First-principles data

Within r²SCAN+U, CuPtO₃ (copper platinum oxide) in C2/m, No. 12 is found to have a volume per atom of 10.8 Å³/atom.
Within r2SCAN, the (3 1 1) surface of NbRhGe (niobium rhodium germanide) in F4̄3m, No. 216 (remark: may be polar) is found to have a surface energy γ of 2.48 J m⁻².
Sr2AlNbO6 in Fm-3m was studied in HSE06, where its theoretical energy gap equals 4.52 eV.
BiGeTe₃ in P3̄1m, No. 162 was studied in HSE06, where its theoretical Eg^dir equals 0.76 eV.
NiAs-type MgTe in P63/mmc was studied in HSEsol, where its theoretical Eg^dir equals 2.85 eV, its theoretical band gap with SOC equals 1.23 eV, its density ρ equals 4.93 g/cm^3 and its energy above the convex hull of competing phases equals 10 meV/atom. Experimentally, MgTe (F-43m) has a band gap of 3.67 eV (2 K). Experimentally, MgTe (hexagonal, P63mc) has a density of 3.86 g/cm³. Experimentally, MgTe (zincblende, F-43m) has a band gap of 3.4 eV (direct, low temperature).
CaScAuB₃C₃Bi in R3, No. 146 was studied in r²SCANh, where its volume per atom equals 15.9 Å³/atom.
Within PBEsol, Mo₆B₅ (molybdenum boride) in Amm2, No. 38 is found to have a bulk modulus B0 of 314 GPa.
Within r2SCAN, Re₂IrB₆ (rhenium iridium boride) in Cmcm, No. 63 is found to have a volume per atom of 9.1 Å³/atom.